Simulation summary

WMoSe3Te (space group P3m1); r²SCAN+D3(BJ); calculated largest energy gap near the Fermi level: 0.881 eV; calculated occupied-unoccupied gap: 0.881 eV
MoS3SeW (space group P3m1, No. 156); DFT-PBEsol; calculated largest energy gap near the Fermi level: 0.714 eV; calculated occupied-unoccupied gap: 0.714 eV
SSeTi, sheet; DFT (LDA); calculated largest energy gap near the Fermi level: 0.407 eV; calculated occupied-unoccupied gap: 0.407 eV
OSeTh (space group P4/nmm, No. 129), neutral O vacancy (VO), calculated in a cell of 24 atoms; PBE0 (remark: doubtful); calculated largest energy gap near the Fermi level: 1.697 eV; vs experimental value: undoped OSeTh (P4/nmm): band gap = 1.65 eV (single crystal, single-crystal optical absorption)
BiSb3Se3Te3, neutral Se vacancy (VSe) (next to 1 Bi and 5 Sb) in a sheet, calculated in a cell of 20 atoms; PBEsol+D3(BJ); calculated largest energy gap near the Fermi level: 0.546 eV; calculated occupied-unoccupied gap: 0.215 eV
TaNbO5 (space group P2/m); WC; calculated largest energy gap near the Fermi level: 1.828 eV; calculated occupied-unoccupied gap: 1.828 eV
potassium palladium carbide (K2PdC2) (space group P-3m1, No. 164), neutral Pd vacancy (VPd), calculated in a cell of 30 atoms; DFT-r2SCAN; calculated largest energy gap near the Fermi level: 1.713 eV; calculated occupied-unoccupied gap: 1.713 eV; vs experimental value: K2PdC2 (P-3m1): optical gap = 2.55 eV (at the absorption edge's inflection point, at an unstated temperature, by diffuse reflectance, on a powder)
HfSSe (space group P3m1), Ga substituting for Hf, under +1% of biaxial strain in the (0001) plane, 25% Ga; DFT-r2SCAN; calculated largest energy gap near the Fermi level: 0.283 eV; calculated occupied-unoccupied gap: 0.000 eV